* TiO2 (space group Pnma), (001) surface, 9.0 Å film: TPSS E_vac − E_VBM 6.60 eV [expt.: TiO2 (P42/mnm): ionisation energy 7.57 eV (single crystal, (001) face, UPS work function plus XPS valence-band edge)]
* orthorhombic Pb3 S1 Se2 (space group Immm), (100) slab, 8.5 Å thick film: HSE06 E_vac − E_VBM 4.96 eV
* rhombohedral La1 Na1 Te2 (space group R-3m), (10-10) slab, 4.0 Å thick film: HSE06@PBE E_vac − E_VBM 4.78 eV
* tetragonal GeSe2 (germanium(IV) selenide) (space group I-42d), (110) slab, 10.7 Å thick film: HSE06 E_vac − E_VBM 6.81 eV
* GaN (gallium mononitride), (10-10) slab, 8.4 Å thick film: PBE E_vac − E_VBM 5.65 eV [expt.: GaN (P63mc): ionisation energy 7.5 eV (p-type; sum of electron affinity and band gap)]
* wurtzite SiGe, (10-10) slab, hydrogen-terminated film, 13.5 Å thick: PBE E_vac − E_VBM 4.33 eV
* hexagonal Al1 As3 Ga1 In1 (space group P63mc), (10-10) slab, 10.6 Å thick film: LDA E_vac − E_VBM 4.92 eV
* monoclinic Se1 Te1 (space group C2), (100) slab, 22.0 Å thick film: PBEsol E_vac − E_VBM 5.33 eV
* orthorhombic Ta2O5 (ditantalum pentoxide) (space group Cmmm), (010) slab, 19.7 Å thick film: PBE E_vac − E_VBM 5.61 eV
* orthorhombic Hg3 Mg1 Te5 Zn1 (space group Imm2), (100) slab, 4.5 Å thick film: optB88-vdW E_vac − E_VBM 5.37 eV
* BN (space group P-6m2), sheet, 2 layers: LDA (remark: doubtful) E_vac − E_VBM 6.27 eV
* CdI2-type hafnium(IV) sulfide, two-dimensional crystal, 2-layer slab: PBE E_vac − E_VBM 6.35 eV